Mn4Pd3Ni [P4/mmm] by PET-OMat-S (machine-learned potential) => min. optical phonon freq. at Γ (imag. as negative) 70.19 cm-1
tetragonal EuAgSeF [P4/nmm, #129] by PET-OMat-S (machine-learned potential) => atomic volume 20 Å^3/atom [expt.: volume 19.89 Å³/atom (293 K, diffraction)]
rhombohedral SrBi2S4 [R-3m, #166] by rVV10 => conduction-band effective mass 0.26 m0
tetragonal TaNb2Mn3 [P4/mmm, #123] by PET-OMat-S (machine-learned potential) => C44 71.89 GPa, ν_H 0.309, polycrystalline P-wave velocity 5.786 km s⁻¹, aggregate shear-wave velocity V_S 3.042 km s⁻¹, Θ_D (elastic) 415.9 K